* trigonal Sn$_{2}$V$_{4}$C$_{3}$Ge$_{3}$ (P3m1): rev-vdW-DF2 theoretical density 5.766 g/cm3, mean nearest-neighbor separation 2.205 angstrom, unit-cell parameter a 3.190 angstrom, c lattice constant 22.71 angstrom, average first-shell bond length around the V site 2.276 angstrom
* cubic chromium disulfide (Fd$\bar{3}$m): GGA-PBEsol theoretical density 3.829 g/cm3, mean nearest-neighbor separation 2.322 angstrom, unit-cell parameter a 9.306 angstrom, average distance from the Cr site to its 6 nearest neighbors 2.322 angstrom
* hexagonal Cu$_{7}$Al$_{2}$Ga$_{2}$ (P$\bar{6}$m2): GGA-PBE theoretical density 7.062 g/cm3, mean nearest-neighbor separation 2.441 angstrom, unit-cell parameter a 4.148 angstrom, c lattice constant 10.07 angstrom, average first-shell bond length around the Cu site 2.643 angstrom
* Cs2InAgCl6 double perovskite (Fm-3m): GGA-PBEsol theoretical density 4.162 g/cm3, mean nearest-neighbor separation 2.773 angstrom, unit-cell parameter a 10.38 angstrom, average distance from the In site to its 6 nearest neighbors 2.532 angstrom; vs expt.: a = 10.47 Å (cubic double perovskite (elpasolite), 300 K, powder XRD)
* monoclinic SnGeGaSb$_{3}$S$_{8}$ (Pm): PBE+D3(BJ) theoretical density 4.417 g/cm3, mean nearest-neighbor separation 2.457 angstrom, unit-cell parameter a 6.229 angstrom, unit-cell parameter b 3.515 angstrom, c lattice constant 15.22 angstrom, cell angle beta (conventional cell) 95.24 degrees
* rhombohedral MnZnSn$_{2}$O$_{6}$ (R3): GGA-PBE theoretical density 6.177 g/cm3, mean nearest-neighbor separation 2.070 angstrom, unit-cell parameter a 5.406 angstrom, c lattice constant 14.46 angstrom, average distance from the Sn site to its 6 nearest neighbors 2.114 angstrom
* orthorhombic TlIn (Imma): GGA-PBE theoretical density 9.168 g/cm3, mean nearest-neighbor separation 3.442 angstrom, unit-cell parameter a 6.905 angstrom, unit-cell parameter b 9.717 angstrom, c lattice constant 6.893 angstrom
* LN-type zinc metatitanate: GGA-PBEsol theoretical density 5.252 g/cm3, mean nearest-neighbor separation 1.889 angstrom, unit-cell parameter a 5.075 angstrom, c lattice constant 13.71 angstrom, average distance from the Ti site to its 6 nearest neighbors 1.984 angstrom; vs expt.: a = 5.095, c = 13.718 Å (LiNbO3 type); ZnTiO3 (R-3): density = 5.16 g/cm³
* rhombohedral ordered Sn$_{0.75}$Si$_{0.25}$ (R3m): r²SCAN theoretical density 5.119 g/cm3, mean nearest-neighbor separation 2.666 angstrom, unit-cell parameter a 4.444 angstrom, c lattice constant 21.86 angstrom, average distance from the Sn site to its 4 nearest neighbors 2.748 angstrom
* fluorite MgF2 (Fm-3m), -3% uniaxial strain along [110]: GGA-PBE theoretical density 3.345 g/cm3, mean nearest-neighbor separation 2.117 angstrom, shortest F–X distance (X in the first shell) 2.117 angstrom, longest F–X distance (X = first-shell neighbor) 2.200 angstrom, strain averaged over the two transverse directions 1.492 %; vs expt.: unstrained MgF2 (P42/mnm): density = 3.18 g/cm³ (Irtran 1)
* hexagonal vanadium diboride (P6$_{3}$/mmc): GGA-PBE theoretical density 4.782 g/cm3, mean nearest-neighbor separation 1.878 angstrom, unit-cell parameter a 2.942 angstrom, c lattice constant 13.45 angstrom, average distance from the V site to its 10 nearest neighbors 2.270 angstrom; vs expt.: VB2 (AlB2 type, P6/mmm): density = 5.1 g/cm³ (X-ray density)
* PdSO (R3m): PBE+D3(BJ) theoretical density 5.339 g/cm3, mean nearest-neighbor separation 2.193 angstrom, unit-cell parameter a 3.290 angstrom, average distance from the Pd site to its 6 nearest neighbors 2.216 angstrom
* cubic perovskite barium tin oxide: GGA-PBE theoretical density 6.871 g/cm3, mean nearest-neighbor separation 2.268 angstrom, unit-cell parameter a 4.188 angstrom, average distance from the Ba site to its 8 nearest neighbors 2.962 angstrom; vs expt.: density = 7.23 g/cm³ (calculated from lattice parameter), a = 4.101 Å (cubic perovskite, powder, X-ray diffraction)
* rhombohedral FeZnPBr (R3m): rev-vdW-DF2 (remark: not the ground state) theoretical density 5.500 g/cm3, mean nearest-neighbor separation 2.483 angstrom, unit-cell parameter a 3.548 angstrom, c lattice constant 19.28 angstrom, average distance from the Fe site to its 9 nearest neighbors 2.788 angstrom
* tetragonal ScCr$_{5}$Sn$_{2}$C$_{2}$ (I4/mmm): GGA-PBE theoretical density 6.878 g/cm3, mean nearest-neighbor separation 2.195 angstrom, unit-cell parameter a 5.693 angstrom, c lattice constant 8.439 angstrom, average distance from the Cr site to its 2 nearest neighbors 2.011 angstrom
* tetragonal Bi$_{2}$FeScO$_{6}$ (P4/mmm): GGA-PBEsol theoretical density 8.493 g/cm3, mean nearest-neighbor separation 2.072 angstrom, unit-cell parameter a 3.955 angstrom, c lattice constant 7.685 angstrom, average distance from the Bi site to its 12 nearest neighbors 2.771 angstrom
* CLYC (cesium lithium yttrium chloride), +0.5% (110) biaxial strain: GGA-PBE theoretical density 3.171 g/cm3, mean nearest-neighbor separation 2.868 angstrom, shortest Y–X distance (X in the first shell) 2.648 angstrom, longest Y–X distance (X = first-shell neighbor) 2.649 angstrom, ε$_{⊥}$ (normal to the (110) plane) -0.352 %; vs expt.: unstrained Cs2LiYCl6 (Fm-3m): density = 3.31 g/cm³
* trigonal InAl$_{2}$Sb$_{3}$ (P3m1): GGA-PBE theoretical density 4.611 g/cm3, mean nearest-neighbor separation 2.716 angstrom, unit-cell parameter a 4.490 angstrom, c lattice constant 11.02 angstrom, average distance from the Al site to its 4 nearest neighbors 2.719 angstrom
* NiSi2 (I4/mmm): GGA-PBE theoretical density 4.928 g/cm3, mean nearest-neighbor separation 2.337 angstrom, unit-cell parameter a 3.317 angstrom, c lattice constant 7.036 angstrom, minimum pair distance r$_{min}$ around Ni sites 2.337 angstrom; vs expt.: NiSi2 (Fm-3m): density = 4.83 g/cm³
* monoclinic Hf$_{2}$VS$_{3}$Te$_{3}$ (Cm): rev-vdW-DF2 (remark: doubtful) theoretical density 6.816 g/cm3, mean nearest-neighbor separation 2.566 angstrom, unit-cell parameter a 18.84 angstrom, unit-cell parameter b 3.621 angstrom, c lattice constant 6.334 angstrom, cell angle beta (conventional cell) 90.07 degrees
* trigonal Al$_{2}$Re (P$\bar{3}$m1): GGA-PBEsol theoretical density 9.307 g/cm3, mean nearest-neighbor separation 2.632 angstrom, unit-cell parameter a 4.306 angstrom, c lattice constant 2.669 angstrom, average distance from the Re site to its 14 nearest neighbors 2.820 angstrom
* hexagonal silicon carbide (P$\bar{6}$m2): GGA-PBEsol theoretical density 3.718 g/cm3, mean nearest-neighbor separation 2.081 angstrom, unit-cell parameter a 2.838 angstrom, c lattice constant 2.568 angstrom, minimum pair distance r$_{min}$ around Si sites 2.081 angstrom; vs expt.: SiC (4-layer polytype, P63mc): density = 3.18 g/cm³ (ceramic, sintered, mixed 4H/6H, powder with 0.38 wt% O)
* PtSeTe (P-6m2): rev-vdW-DF2 theoretical density 9.590 g/cm3, mean nearest-neighbor separation 2.662 angstrom, unit-cell parameter a 3.726 angstrom, c lattice constant 11.57 angstrom, average distance from the Pt site to its 6 nearest neighbors 2.662 angstrom
* orthorhombic BaPt$_{3}$O$_{6}$ (Cmmm): GGA-PBEsol theoretical density 10.56 g/cm3, mean nearest-neighbor separation 2.053 angstrom, unit-cell parameter a 7.368 angstrom, unit-cell parameter b 10.54 angstrom, c lattice constant 3.314 angstrom, average distance from the Ba site to its 8 nearest neighbors 2.602 angstrom